Simulation summary

Q: What does GGA-PBE give for the (110) surface of L10 NiPt (5.8 Å thin film)?
A: The total magnetic moment per atom is 0.57 μ_B/atom.

Q: What does GGA-PBE give for the (001) surface of MnTe2 (manganese ditelluride) (Pa-3, No. 205) (6.3 Å thin film)?
A: The total magnetic moment per atom is 1.04 μ_B/atom.

Task: estimate the r²SCAN result for the (11-20) surface of RhCo (R-3m, No. 166) (7.8 Å thin film).
Answer: total magnetic moment per atom 1.38 μ_B/atom

Q: What does GGA-PBEsol give for MnGa (P2_13, No. 198)?
A: The total magnetic moment per atom is 1.00 μ_B/atom.

Q: What does GGA-PBEsol give for the (10-10) surface of FeSe (iron selenide) (P6_3/mmc, No. 194) (6.4 Å thin film)?
A: The total magnetic moment per atom is 0.91 μ_B/atom.

Task: estimate the PW91 result for SrCaCrReO6 (F-43m) (remark: doubtful).
Answer: total magnetic moment per atom 0.10 μ_B/atom

Q: What does GGA-PBEsol give for CsCl-type iron rhodium?
A: The total magnetic moment per atom is 2.11 μ_B/atom.
In the lab, it shows a saturation moment per atom of 1.85 μB (CsCl-type, polycrystal, 52.0 at.% Rh; high-temperature ferromagnetic phase, extrapolated to 0 K, magnetization).

Task: estimate the GGA-PBE result for the (110) surface of rock-salt MnO (Fm-3m) (7.9 Å film) (remark: not the ground state).
Answer: total magnetic moment per atom 2.37 μ_B/atom

Task: estimate the GGA-PBEsol result for the (010) surface of CsCrCl3 (cesium chromium trichloride) (C2/m, No. 12) (7.1 Å thin film) (remark: not the ground state).
Answer: total magnetic moment per atom 0.80 μ_B/atom

Q: What does r²SCAN give for the (001) surface of CoFe (Imma, No. 74) (4.0 Å thin film)?
A: The total magnetic moment per atom is 2.32 μ_B/atom.

Q: What does GGA-PBE give for the (001) surface of RuCo (P2/m, No. 10) (6.4 Å thin film) (remark: doubtful)?
A: The total magnetic moment per atom is 0.67 μ_B/atom.

Q: What does DFT-LDA give for a (001)-oriented slab of MoCo2B4 (approx. thickness 12 Å, Mn instead of the outermost Co)?
A: The total magnetic moment per atom is 0.08 μ_B/atom.

Task: estimate the HSE result for the (010) surface of MgMnS2 (Cm, No. 8) (7.3 Å thin film) (remark: not the ground state).
Answer: total magnetic moment per atom 1.25 μ_B/atom

Q: What does GGA-PBEsol give for MgNiO2 (P4/mmm) (remark: doubtful)?
A: The total magnetic moment per atom is 0.08 μ_B/atom.

Q: What does GGA-PBE give for the (110) surface of TiVMnCo (P4mm, No. 99) (6.2 Å thin film)?
A: The total magnetic moment per atom is 0.10 μ_B/atom.

Q: What does GGA-PBEsol give for IrCo2Pt (I-4m2, No. 119) (remark: doubtful)?
A: The total magnetic moment per atom is 0.89 μ_B/atom.

Q: What does LAK give for Fe2P-type dicobalt phosphide?
A: The total magnetic moment per atom is 0.58 μ_B/atom.

Task: estimate the GGA-PBEsol result for bcc iron.
Answer: total magnetic moment per atom 2.11 μ_B/atom
In the lab, Fe (Im-3m) shows a saturation moment per atom of 2.2 μB (bcc, 0 K).

Q: What does DFT-LDA give for an atomically thin sheet of Ni2Cl3Br (C2/m, No. 12) (2-layer-thick film)?
A: The total magnetic moment per atom is 0.67 μ_B/atom.

Q: What does GGA-PBE give for the (11-20) surface of PdNi (R-3m, No. 166) (8.0 Å thin film)?
A: The total magnetic moment per atom is 0.56 μ_B/atom.

Q: What does optB88-vdW give for the (010) surface of PtNiCu2 (C2/m, No. 12) (7.9 Å thin film)?
A: The total magnetic moment per atom is 0.10 μ_B/atom.

Task: estimate the GGA-PBE result for LaMn2Si2 (I4/mmm, No. 139).
Answer: total magnetic moment per atom 0.72 μ_B/atom
Measurements on LaMn2Si2 (I4/mmm) find a net moment of 0.688 μB/atom (give or take 0.08, the ferromagnetic component of a canted order, at 3 K, by neutron diffraction, on a powder).

Task: estimate the r2SCAN+rVV10 result for the (110) surface of MnFeNi (I4mm) (5.2 Å film).
Answer: total magnetic moment per atom 2.54 μ_B/atom

Task: estimate the GGA-PBE result for a (11-20)-oriented slab of MoN (molybdenum mononitride) (approx. thickness 9 Å, Ti instead of the outermost Mo).
Answer: total magnetic moment per atom 0.09 μ_B/atom

Q: What does GGA-PBE give for the (110) surface of ZrTiCu2 (P4/mmm) (4.4 Å film)?
A: The total magnetic moment per atom is 0.38 μ_B/atom.

Q: What does GGA-PBEsol give for the (110) surface of VAu4 (I4/m, No. 87) (13.8 Å thin film)?
A: The total magnetic moment per atom is 0.50 μ_B/atom.

Task: estimate the GGA-PBE result for the (11-20) surface of CoCu2 (P-3m1) (6.2 Å film).
Answer: total magnetic moment per atom 0.56 μ_B/atom

Q: What does PW91 give for a (0001)-oriented slab of Fe3Sn (slab thickness of about 8 Å)?
A: The total magnetic moment per atom is 1.69 μ_B/atom.

Task: estimate the PW91 result for MnPdTe2 (P-3m1, No. 164).
Answer: total magnetic moment per atom 0.89 μ_B/atom

Task: estimate the GGA-PBEsol result for a (110)-oriented slab of VPtSi (ca. 8 Å thick, in the ordered crystal's own setting, outermost Si sites occupied by Zr).
Answer: total magnetic moment per atom 0.33 μ_B/atom

Task: estimate the HSE result for cubic Sr2NiWO6 (Fm-3m).
Answer: total magnetic moment per atom 0.20 μ_B/atom

Task: estimate the HSE result for spinel nickel germanate (remark: doubtful).
Answer: total magnetic moment per atom 0.57 μ_B/atom